Simulation summary

Formula, Space group, System, experiment, Theory, Remark, Result
Ge7SbSSe6Te, P1, close pair, -, rVV10, doubtful: the reference from which the result counts may be unsound, pair interaction energy (negative = attractive) -0.264 eV
chalcopyrite CuBS₂, -, "Pb incorporated on the Cu sublattice, 10% Pb-doped", "CuBS2 (I-42d): optical gap = 3.61 eV (at an unstated temperature, by diffuse reflectance, on a powder)", LDA, -, computed widest gap in the density of states around EF 1.176 eV; computed E_gap (HOMO-LUMO) 0.000 eV
Sr2Ag2In, C2/c, "(010) surface, 12.2 Å film", -, r2SCAN, doubtful: it includes the strain energy of another functional's geometry, E_surf 0.75 J/m2
tetragonal Zr₂N₂O (101), No. 139, 3.8-Å-thick slab, -, HSE06, -, computed E_gap 4.08 eV